How well do first-principles methods describe CuAl2-type FeGe2?

C44: calculated: r²SCAN 59.5 GPa | measured: 57 GPa (single crystal, 293 K)
Density: calculated: GGA-PBEsol 8.1 g/cm³; revTPSS 8.11 g/cm³; OFR2 8.03 g/cm³; r²SCAN 7.77 g/cm³; GGA-PBE 7.72 g/cm³ | measured: 7.7 g/cm³ (tetragonal)
C11: calculated: r²SCAN 277 GPa | measured: 244.4 GPa (single crystal, 293 K)
C33: calculated: r²SCAN 275 GPa | measured: 249.4 GPa (single crystal, 293 K)
Band gap: calculated: r²SCAN 0.00 eV; GGA-PBE 0.00 eV; BEEF-vdW 0.00 eV; GGA-PBEsol 0.00 eV; HSE 0.00 eV; HISS 0.00 eV; r2SCAN-L 0.00 eV; PBEsol+DMFT 0.00 eV; r2SCAN+rVV10 0.00 eV; WC 0.00 eV; rMGGAC 0.00 eV; DFT-LDA 0.00 eV; HSEsol 0.00 eV; PBEsol+SOC 0.00 eV | measured: 0 eV (metallic, no gap)
Lattice constant a: calculated: r2SCAN+rVV10 5.884 Å; optB86b-vdW 5.868 Å; PBE0 5.982 Å; HSE 5.997 Å; GGA-PBEsol 5.816 Å; GGA-PBE 5.915 Å; LAK 6.052 Å; revPBE 5.952 Å; revPBE+D3 5.811 Å; revTPSS 5.821 Å; DFT-LDA 5.746 Å; MS2 5.838 Å; HSE06+D3 5.886 Å; r²SCAN 5.925 Å | measured: 5.911 Å (C16 type); 5.9 Å (tetragonal)
Resistivity at 300 K: calculated: GGA-PBEsol 45 μΩ cm; phonons alone in PBEsol, with the spins held in order, at 300 K 45.41 μΩ cm | measured: 167 μΩ cm (single crystal, along c, 295 K, AC resistance bridge)